Computed values

Mn-Rh-Bi compound MnRhBi3 in Cmmm, No. 65 by r²SCAN → V/N 26 Å3/atom
YNbCN in P-6m2, No. 187 by r²SCAN → V/N 13 Å3/atom
tantalum monoxide in P4/nmm, No. 129 by GGA-PBEsol → V/N 11 Å3/atom [measured: TaO (Fm-3m): volume 10.50 Å³/atom (diffraction)]
CdI2-type hafnium ditelluride by r²SCAN+rVV10 → V/N 31 Å3/atom
Cd3Se2S in Pm by GGA-PBEsol → V/N 27 Å3/atom
CdAl4As2P2S in Pm, No. 6, +0.75% (001) biaxial strain by GGA-PBEsol → V/N 22 Å3/atom
Sb2PTe3 in Cm, +0.5% uniaxial strain along [001] by SevenNet-0+D3(BJ) (machine-learned potential) (remark: doubtful: the cells may differ in a second way, such as a distortion that only some of them made, so their differences needn't come from the stated change) → V/N 29 Å3/atom
ZrW2AlC2 (zirconium tungsten aluminum carbide) in P63/mmc, No. 194 by GGA-PBEsol → V/N 13 Å3/atom
Al-Cu compound AlCu5 in P2/m, No. 10 by MACE-MPA-0 (machine-learned potential) → V/N 12 Å3/atom
tantalum diselenide in P21/c, No. 14 by r²SCAN → V/N 23 Å3/atom [measured: TaSe2 (P63/mmc): volume 21.67 Å³/atom (diffraction)]
Y-Pt-Ga compound Y4Pt4Ga in C2/m, No. 12 by SevenNet-0 (machine-learned potential) → V/N 22 Å3/atom
gallium(III) selenide in P61, No. 169, +1% (10-10) biaxial strain by HSE → V/N 26 Å3/atom [measured: unstrained Ga2Se3 (Cc): volume 24.56 Å³/atom (diffraction)]
CuAg3Zn2Si2S8 in P1, No. 1, -1% [010] uniaxial strain by MACE-MPA-0+D3(BJ) (machine-learned potential) → V/N 20 Å3/atom
C10H14MgN4O8 in P-1, No. 2, under 2 GPa pressure by PET-MAD-S 1.6+D3(BJ) (machine-learned potential) → V/N 8 Å3/atom [measured: C10H14MgN4O8 (P-1) at ambient pressure: volume 9.69 Å³/atom (293 K, diffraction)]
HgMgSeTe in R3m, No. 160 by r²SCAN → V/N 31 Å3/atom
Pd8SbP2 in C2/m, No. 12, -0.75% (100) biaxial strain by PET-MAD-S 1.6 (machine-learned potential) → V/N 15 Å3/atom